Sc5Sb3 (P63/mcm) by r2SCAN+rVV10 -> heat of formation -1.0 eV per atom [observed: Sc5Sb3 (Pnma): formation enthalpy -763 kJ/mol, or -0.989 eV per atom (give or take 0.029, at 298 K, by direct synthesis calorimetry)]
Fe4LuB (P6/mmm) by r2SCAN meta-GGA -> heat of formation -0.2 eV per atom
CoNdAsH (P4/nmm) by r2SCAN meta-GGA -> heat of formation -0.8 eV per atom
Mn4MgSr7Sb4O24 (P1) by r2SCAN meta-GGA -> heat of formation -2.4 eV per atom
Bi4O7 (P-1) by r2SCAN meta-GGA -> heat of formation -1.2 eV per atom
InBiBa2S5 (Cmc2_1) by HSE06 hybrid DFT -> heat of formation -1.4 eV per atom
CoCu16La7O32 (P1) by HSE06 hybrid DFT -> heat of formation -1.5 eV per atom
Sn4Rh4Sr3 (I-43m) by r2SCAN meta-GGA -> heat of formation -0.7 eV per atom